DFT results

rock-salt magnesium selenide | LDA | total (electronic + ionic) dielectric constant 16.9
orthorhombic K2Sr2AsPO8 in Amm2 | r²SCAN | total (electronic + ionic) dielectric constant 10.7
orthorhombic scandium orthotantalate in Cmc2_1 | GGA-PBEsol | total (electronic + ionic) dielectric constant 25.2
CaFe2O4-type strontium yttrate | GGA-PBEsol | total (electronic + ionic) dielectric constant 20.2; vs experimental value: static permittivity = 15.4 (polycrystal, microwave measurement at 11 GHz)
LaAgMo2O8 in I-4, at 15 GPa | GGA-PBEsol | total (electronic + ionic) dielectric constant 17.0
wurtzite InP in P63mc, -1.6% biaxial strain in the (11-20) plane | GGA-PBEsol (remark: doubtful) | total (electronic + ionic) dielectric constant 13.7; vs experimental value: unstrained InP (zincblende, F-43m): static permittivity = 12.1
tetragonal ordered SrS0.25Se0.75 in P4/mmm | r²SCAN | total (electronic + ionic) dielectric constant 10.7
monoclinic Sc5LaO9 in Cm | r²SCAN | total (electronic + ionic) dielectric constant 23.2
NaLiCa2AsP in Pm, 2 + 2 superlattice | r²SCAN+D3(BJ) | total (electronic + ionic) dielectric constant 9.6
cubic Rb2CsAs in Fm-3m | GGA-PBEsol (remark: doubtful) | total (electronic + ionic) dielectric constant 24.7
MgPbF6 in R-3 | r²SCAN | total (electronic + ionic) dielectric constant 5.9
trigonal SnSrTeO6 in P312 | GGA-PBEsol | total (electronic + ionic) dielectric constant 9.5